Computed values

* Ni3Sn4 (space group #12), ε_biax = +0.8% in the (010) plane: DFT-PBEsol unit-cell edge length a 12.19 Å, b-axis length 4.001 Å, unit-cell parameter c 5.221 Å, volumetric mass density 8.797 g/cm³, mean distance to the closest neighbouring atom 2.572 Å, min. Ni–1NN distance 2.527 Å [experiment: Ni3Sn4 (C2/m): a = 12.214, b = 4.06, c = 5.219 Å (diffraction, on the paper's own axes); unstrained Ni3Sn4 (C2/m): density 8.65 g/cm³ (298 K)]
* ZnSiO3 (space group Ibam), started as Ibam: DFT-PBE unit-cell edge length a 9.453 Å, b-axis length 11.01 Å, unit-cell parameter c 5.526 Å, volumetric mass density 3.268 g/cm³, mean distance to the closest neighbouring atom 1.700 Å, shortest interatomic distance involving Zn 1.959 Å [experiment: ZnSiO3 (amorphous): density 3.86 g/cm³ (glass)]
* InB2N3 (space group #42): r2SCAN+rVV10 unit-cell edge length a 6.283 Å, b-axis length 8.473 Å, unit-cell parameter c 4.876 Å, volumetric mass density 4.566 g/cm³, mean distance to the closest neighbouring atom 1.558 Å
* In (space group #221): DFT-PBE unit-cell edge length a 3.064 Å, volumetric mass density 6.628 g/cm³, mean distance to the closest neighbouring atom 3.064 Å [experiment: In (distorted ccp, I4/mmm): density 7.31 g/cm³]
* arsenopyrite (FeAsS), ε_biax = -1.5% in the (100) plane: DFT-PBE (remark: doubtful) unit-cell edge length a 5.750 Å, b-axis length 5.582 Å, unit-cell parameter c 5.671 Å, volumetric mass density 6.392 g/cm³, mean distance to the closest neighbouring atom 2.235 Å, min. S–1NN distance 2.177 Å [experiment: FeAsS (P21/c): a = 5.761, b = 5.684, c = 5.767 Å (single crystal, 298 K, single-crystal X-ray diffraction, on the paper's own axes); unstrained FeAsS (arsenopyrite, P21/c): density 6.07 g/cm³ (natural mineral)]
* WSiC2 (space group #186): DFT-PBEsol unit-cell edge length a 3.083 Å, unit-cell parameter c 11.22 Å, volumetric mass density 8.483 g/cm³, mean distance to the closest neighbouring atom 1.931 Å, min. Si–1NN distance 1.870 Å, longest Si–X distance (X = first-shell neighbor) 1.949 Å
* Ag3Cu3Sn2 (space group #25): DFT-PBEsol unit-cell edge length a 4.532 Å, b-axis length 5.764 Å, unit-cell parameter c 4.939 Å, volumetric mass density 9.675 g/cm³, mean distance to the closest neighbouring atom 2.735 Å, min. Cu–1NN distance 2.698 Å
* PdAuSn8 (space group #21), ε_biax = -2% in the (001) plane: DFT-PBE unit-cell edge length a 6.446 Å, b-axis length 11.46 Å, unit-cell parameter c 6.718 Å, volumetric mass density 8.385 g/cm³, mean distance to the closest neighbouring atom 2.825 Å, min. Sn–1NN distance 2.816 Å
* δ-MoN (space group #186): DFT-PBE unit-cell edge length a 5.747 Å, unit-cell parameter c 5.654 Å, volumetric mass density 9.033 g/cm³, mean distance to the closest neighbouring atom 2.146 Å [experiment: a = 5.725, c = 5.608 Å (hexagonal, N superlattice); MoN (hexagonal): density 9.2 g/cm³ (298 K)]
* alpha-Si3N4 (space group #159), ε_biax = +2.4% in the (0001) plane: DFT (LDA) unit-cell edge length a 7.923 Å, unit-cell parameter c 5.535 Å, volumetric mass density 3.096 g/cm³, mean distance to the closest neighbouring atom 1.740 Å, min. Si–1NN distance 1.731 Å, longest Si–X distance (X = first-shell neighbor) 1.762 Å [experiment: unstrained Si3N4 (α, P31c): a = 7.758, c = 5.623 Å (single crystal), density 3.18 g/cm³ (x-ray diffraction)]
* ordered Sn0.75Si0.25O2 (space group #10): DFT-PBEsol unit-cell edge length a 4.606 Å, b-axis length 3.099 Å, unit-cell parameter c 9.315 Å, volumetric mass density 6.398 g/cm³, mean distance to the closest neighbouring atom 1.943 Å, β (conventional cell) 91.06 °
* ScInO3 (space group #161), ε_biax = -3% in the (0001) plane: DFT-PBE unit-cell edge length a 5.295 Å, unit-cell parameter c 15.06 Å, volumetric mass density 5.662 g/cm³, mean distance to the closest neighbouring atom 2.059 Å, min. Sc–1NN distance 2.043 Å, longest Sc–X distance (X = first-shell neighbor) 2.205 Å
* sinoite (Si2N2O), ε_biax = -2.4% in the (010) plane: DFT-PBEsol unit-cell edge length a 8.716 Å, b-axis length 5.577 Å, unit-cell parameter c 4.751 Å, volumetric mass density 2.881 g/cm³, mean distance to the closest neighbouring atom 1.659 Å, min. O–1NN distance 1.625 Å [experiment: Si2N2O (Cmc21): a = 8.872, b = 5.492, c = 4.849 Å (diffraction, on the paper's own axes); unstrained Si2N2O (Cmc21): density 2.8 g/cm³ (theoretical (fully dense) density)]
* ordered Sc0.8In0.2N (space group #166), ε_biax = -1.6% in the (0001) plane: DFT-PBE unit-cell edge length a 3.179 Å, unit-cell parameter c 39.57 Å, volumetric mass density 5.245 g/cm³, mean distance to the closest neighbouring atom 2.249 Å, min. In–1NN distance 2.311 Å, longest In–X distance (X = first-shell neighbor) 2.311 Å
* ordered Sn0.5Ge0.5 (space group #186), ε_[11-20] = +1.6%, uniaxial: DFT-PBE unit-cell edge length a 4.389 Å, unit-cell parameter c 7.180 Å, volumetric mass density 5.251 g/cm³, mean distance to the closest neighbouring atom 2.689 Å, min. Ge–1NN distance 2.689 Å, longest Ge–X distance (X = first-shell neighbor) 2.703 Å
* In2AsN (space group P-4m2), -3% biaxial strain in the (001) plane: DFT-r2SCAN unit-cell edge length a 3.810 Å, unit-cell parameter c 5.753 Å, volumetric mass density 6.334 g/cm³, mean distance to the closest neighbouring atom 2.314 Å, min. In–1NN distance 2.231 Å, longest In–X distance (X = first-shell neighbor) 2.231 Å
* Ag2LiScBr6 (space group #225), at 6 GPa: DFT-PBE unit-cell edge length a 9.907 Å, volumetric mass density 5.104 g/cm³, mean distance to the closest neighbouring atom 2.651 Å, mean distance between the bromine site and the 2 closest atoms 2.477 Å
* Ti2AlC MAX phase (space group P63/mmc): DFT-PBEsol unit-cell edge length a 3.037 Å, unit-cell parameter c 13.63 Å, volumetric mass density 4.111 g/cm³, mean distance to the closest neighbouring atom 2.284 Å [experiment: a = 3.06, c = 13.62 Å (H phase, Cr2AlC type), density 4.1 g/cm³ (211 MAX phase)]
* Hf3ZrS6Se2 (space group #6): PBE+D3(BJ) unit-cell edge length a 6.298 Å, b-axis length 3.641 Å, unit-cell parameter c 11.69 Å, volumetric mass density 6.052 g/cm³, mean distance to the closest neighbouring atom 2.561 Å, β (conventional cell) 90.49 °
* ordered W0.25Mo0.75O3 (space group #6): rev-vdW-DF2 unit-cell edge length a 3.869 Å, b-axis length 3.722 Å, unit-cell parameter c 14.17 Å, volumetric mass density 5.403 g/cm³, mean distance to the closest neighbouring atom 1.778 Å, β (conventional cell) 90.11 °
* LiNbO2 (space group P63/mmc), +1% biaxial strain in the (0001) plane: DFT-PBEsol unit-cell edge length a 2.920 Å, unit-cell parameter c 10.35 Å, volumetric mass density 5.726 g/cm³, mean distance to the closest neighbouring atom 2.122 Å, min. Li–1NN distance 2.118 Å, longest Li–X distance (X = first-shell neighbor) 2.118 Å [experiment: unstrained LiNbO2 (hexagonal, P63/mmc): a = 2.906, c = 10.447 Å (X-ray powder diffraction)]
* NbWMo2S8 (space group #44), ε_biax = +1.5% in the (010) plane: PBE+D3(BJ) unit-cell edge length a 3.237 Å, b-axis length 23.80 Å, unit-cell parameter c 5.614 Å, volumetric mass density 5.569 g/cm³, mean distance to the closest neighbouring atom 2.418 Å, min. Nb–1NN distance 2.446 Å
* Mo6CoIr (space group #200), ε_biax = +0.75% in the (111) plane: DFT-PBE unit-cell edge length a 4.955 Å, volumetric mass density 11.29 g/cm³, mean distance to the closest neighbouring atom 2.520 Å, min. Ir–1NN distance 2.770 Å, longest Ir–X distance (X = first-shell neighbor) 2.787 Å, ε⊥ (normal to the (111) plane) -0.811 %
* Cd (space group #166): DFT-PBEsol unit-cell edge length a 3.207 Å, unit-cell parameter c 7.110 Å, volumetric mass density 8.845 g/cm³, mean distance to the closest neighbouring atom 3.007 Å [experiment: Cd (P63/mmc): density 8.648 g/cm³ (298 K, cast)]
* InGaNAs (space group R3m), +1% biaxial strain in the (11-20) plane: DFT-PBEsol unit-cell edge length a 3.622 Å, unit-cell parameter c 20.04 Å, volumetric mass density 6.049 g/cm³, mean distance to the closest neighbouring atom 2.237 Å, min. N–1NN distance 2.118 Å, longest N–X distance (X = first-shell neighbor) 2.173 Å
* CdSn5O6 (space group #8), ε_[100] = +1.5%, uniaxial: PBE+D3(BJ) unit-cell edge length a 10.47 Å, b-axis length 5.445 Å, unit-cell parameter c 7.665 Å, volumetric mass density 6.327 g/cm³, mean distance to the closest neighbouring atom 2.203 Å, min. O–1NN distance 2.158 Å
* Li3Mn3O4F4 (space group #12): PBE+U unit-cell edge length a 10.54 Å, b-axis length 5.797 Å, unit-cell parameter c 6.045 Å, β (conventional cell) 123.3 °
* HfSnS4 (space group #74), ε_biax = -2.25% in the (010) plane: DFT-PBE unit-cell edge length a 7.170 Å, b-axis length 7.536 Å, unit-cell parameter c 10.39 Å, volumetric mass density 5.034 g/cm³, mean distance to the closest neighbouring atom 2.564 Å, min. Sn–1NN distance 2.590 Å
* WMoS3Te (space group #156), ε_biax = +3% in the (0001) plane: PBE+D3(BJ) unit-cell edge length a 3.327 Å, unit-cell parameter c 12.39 Å, volumetric mass density 7.042 g/cm³, mean distance to the closest neighbouring atom 2.482 Å, min. Mo–1NN distance 2.420 Å, longest Mo–X distance (X = first-shell neighbor) 2.711 Å
* Ag3Cu2NiSn2 (space group Pm), +1.5% biaxial strain in the (001) plane: DFT-PBEsol unit-cell edge length a 5.016 Å, b-axis length 4.540 Å, unit-cell parameter c 5.632 Å, volumetric mass density 9.668 g/cm³, mean distance to the closest neighbouring atom 2.703 Å, min. Ni–1NN distance 2.618 Å
* Si4GeC3 (space group #8), ε_[010] = -0.75%, uniaxial: DFT-PBE unit-cell edge length a 12.40 Å, b-axis length 3.194 Å, unit-cell parameter c 5.815 Å, volumetric mass density 3.592 g/cm³, mean distance to the closest neighbouring atom 1.964 Å, min. Si–1NN distance 1.902 Å
* CuCoMnGe2 (space group Pmma): DFT-PBE unit-cell edge length a 5.037 Å, b-axis length 3.969 Å, unit-cell parameter c 6.770 Å